* Zn4PbTe5 in I-4m2: PBEsol mean atomic volume 30.9 Å³ per atom
* C9H6CrO3 in P21/m, at 2 GPa: PET-OMat-S+D3(BJ) (machine-learned potential) mean atomic volume 9.7 Å³ per atom; vs lab value: C9H6CrO3 (P21/m) at ambient pressure: volume = 11.10 Å³/atom (100 K, diffraction)
* BiGaIn6 in P4/mmm, biaxial ε_∥ = +1.5%, (100) plane: r²SCAN mean atomic volume 26.6 Å³ per atom
* Ta2GaC MAX phase in P63/mmc, +1% biaxial strain in the (0001) plane: PBEsol mean atomic volume 14.2 Å³ per atom
* C3H12AlN in R3m: optB88-vdW mean atomic volume 9.2 Å³ per atom
* GaAg2BSe4 in Ama2: SevenNet-0 (machine-learned potential) mean atomic volume 22.7 Å³ per atom
* BeHgP in P63/mmc: optPBE-vdW mean atomic volume 18.7 Å³ per atom
* VS2 in P63/mmc: rev-vdW-DF2 mean atomic volume 16.5 Å³ per atom
* AgMg2Cl5 in Cmcm: vdW-DF2 mean atomic volume 24.2 Å³ per atom
* Cs2TeO2F4 in I4/mmm, under 4 GPa pressure: HSE06 mean atomic volume 18.9 Å³ per atom
* SrCuMg2F8 in Cmmm: r²SCAN mean atomic volume 13.0 Å³ per atom
* Sc3Zr3VBi2 in P-62m: SOGGA mean atomic volume 21.9 Å³ per atom
* BiCd2Cl in R3m: PBEsol mean atomic volume 34.0 Å³ per atom
* Ni3SmB2 in P6/mmm: PBEsol mean atomic volume 11.0 Å³ per atom
* C10H16O5 in P1, at 1 GPa: r2SCAN+D3(BJ) mean atomic volume 7.6 Å³ per atom; vs lab value: C10H16O5 (P1) at ambient pressure: volume = 8.60 Å³/atom (200 K, diffraction)
* Ag3ZrF7 in R3m: PBEsol mean atomic volume 13.8 Å³ per atom
* PdPt4Ni3 in I4/mmm, +1.5% biaxial strain in the (110) plane: r²SCAN (remark: doubtful) mean atomic volume 13.9 Å³ per atom
* Te in Pm-3m, under 1.5 GPa pressure: HSE06 mean atomic volume 30.7 Å³ per atom; vs lab value: Te (P3221) at ambient pressure: volume = 33.77 Å³/atom (diffraction)
* TiZrHfTe6 in Cm: r2SCAN+D3(BJ) mean atomic volume 29.5 Å³ per atom
* Ga4N2PAs in P3m1, P3m1 order with 40% unlike pairs: r²SCAN mean atomic volume 16.2 Å³ per atom
* Ba2ZrS2Te2 in I4/mmm: PBEsol mean atomic volume 30.4 Å³ per atom
* Ga3BP4 in Amm2: LDA mean atomic volume 17.4 Å³ per atom
* Zr2HfCo6Si6 in C2/m: PBEsol mean atomic volume 13.2 Å³ per atom
* CsCl-type GaCo, uniaxially strained by +2.4% along [001]: LDA mean atomic volume 11.2 Å³ per atom; vs lab value: unstrained GaCo (Pm-3m): volume = 11.98 Å³/atom (diffraction)